First-principles data

* trigonal ordered SnS$_{0.25}$Te$_{1.75}$ [P3m1]: rev-vdW-DF2 electronic density of states near the Fermi level (within about 0.4 eV) 0.583 states/eV per atom
* orthorhombic MnFe$_2$Pd$_4$Pt$_5$ [Pmm2], -1% uniaxial deformation along [010]: PBE electronic density of states near the Fermi level (within about 0.4 eV) 0.858 states/eV per atom, spin polarization near E$_F$ -21.11 %, max. atomic spin moment m$_s$ 3.895 μB
* Hf3CN2 [P21/m], -1% biaxial strain in the (001) plane: r²SCAN electronic density of states near the Fermi level (within about 0.4 eV) 0.242 states/eV per atom, ΔE vs. the undeformed cell 4.443 meV per atom, half-trace of the in-plane stress tensor (compression negative) -5.825 GPa
* tetragonal Fe$_5$B$_2$P [I4/mcm], under biaxial strain of +4.5% in the (001) plane, other dimensions fixed: rev-vdW-DF2 electronic density of states near the Fermi level (within about 0.4 eV) 0.944 states/eV per atom, spin polarization near E$_F$ -44.09 %, max. atomic spin moment m$_s$ 2.170 μB [experimental value: unstrained Fe5B2P (tetragonal, I4/mcm): ordered moment = 1.73 μB (for Fe, magnetization)]
* Zr3NbTi4Si8 [Pmm2]: revPBE electronic density of states near the Fermi level (within about 0.4 eV) 0.577 states/eV per atom
* orthorhombic LiY$_2$Zn$_8$In [Pmmm]: vdW-DF-C09 electronic density of states near the Fermi level (within about 0.4 eV) 0.447 states/eV per atom
* hexagonal V$_2$TaMoS$_8$ [P$\bar{6}$m2], biaxially strained by +2.25% in the (0001) plane: PBE+D3(BJ) electronic density of states near the Fermi level (within about 0.4 eV) 0.408 states/eV per atom, spin polarization near E$_F$ -22.02 %, max. atomic spin moment m$_s$ 0.806 μB, ΔE vs. the undeformed cell 12.73 meV per atom, half-trace of the in-plane stress tensor (compression negative) 5.152 GPa
* cubic CdNi$_2$O$_4$ [Fd$\bar{3}$m], opposite spins on successive (001) layers: PBEsol electronic density of states near the Fermi level (within about 0.4 eV) 0.518 states/eV per atom, spin polarization near E$_F$ 17.48 %, max. atomic spin moment m$_s$ 1.009 μB, E − E(FM start) 0.70 meV per Ni atom